Calculated properties

| Compound | Space group | System | Theory | Remark | Result | expt. |
|---|---|---|---|---|---|---|
| CdHg3Te3Se | Cm | - | r2SCAN | - | formation energy per atom -0.31 eV per atom | - |
| CuPd2Sn | P4/mmm | - | PET-OMAD-S (machine-learned potential) | - | Debye temperature from elastic constants 283.4 K | - |
| Ba2PdPtH8 (barium palladium platinum hydride) | C2/m | - | r2SCAN | - | crystallographic density Dx 5.659 g cm⁻³; average nearest-neighbor distance ⟨dNN⟩ 1.837 Å; a-axis lattice constant 8.692 Å; lattice constant b 5.098 Å; unit cell dimension c 8.698 Å; cell angle beta (conventional cell) 117.2 deg | - |
| intermetallic Hf2GaBi3 | P-4m2 | - | HSE06 | without LO-TO splitting | highest-frequency Γ mode without LO–TO splitting 172 cm^-1 | - |
| MgGeO3 | P21/m | +2.4% biaxial strain in the (001) plane | rVV10 | - | volume 12.7 A^3/atom | unstrained MgGeO3 (C2/c): volume 10.88 Å³/atom (293 K, diffraction) |
| YNbS4 | P2/c | - | r2SCAN | doubtful | directionally averaged hole effective mass (harmonic mean) 0.488 mₑ | - |
| LaAlCl6 (lanthanum aluminum chloride) | Fm-3m | - | PET-MAD-S 1.6 (machine-learned potential) | - | longitudinal wave velocity of the polycrystalline aggregate 5.113 km/s; aggregate shear-wave velocity VS 2.456 km/s; Debye temperature from elastic constants 256.0 K | - |
| YCuAs (yttrium copper arsenide) | P-6m2 | - | optB88-vdW | - | N(E) within ~0.2 eV of EF 0.505 states/eV per atom; mean Fermi speed 4.371 10⁵ m/s | - |
| Al2B5N6P | R3m | - | r2SCAN | - | volume 8.0 A^3/atom | - |
| Hf3TaAl2C2 (hafnium tantalum aluminum carbide) | P3m1 | - | r2SCAN | - | formation energy per atom -0.75 eV per atom | - |
| NiV2O6 (nickel vanadium oxide) | C2/m | - | HSE06 | - | computed energy gap 3.75 eV | - |
| Be4Te3Se | Amm2 | (010) plane strained biaxially by +3% | HSE06 | without LO-TO splitting | highest-frequency Γ mode without LO–TO splitting 510 cm^-1 | - |
| AgYSSe | R3m | constrained to the NaYSSe lattice | PBEsol | without LO-TO splitting | highest-frequency Γ mode without LO–TO splitting 228 cm^-1 | - |
| intermetallic HfTiMnCo | P4mm | - | WC | - | N(E) within ~0.2 eV of EF 0.566 states/eV per atom; mean Fermi speed 2.749 10⁵ m/s | - |
| Re6AlGe (rhenium aluminum germanide) | Pm-3 | - | r²SCAN+rVV10 | - | computed energy gap 0.00 eV | - |
| Ga4Al4TeSe7 | P3m1 | - | r²SCAN+D3(BJ) | without LO-TO splitting | highest-frequency Γ mode without LO–TO splitting 459 cm^-1 | - |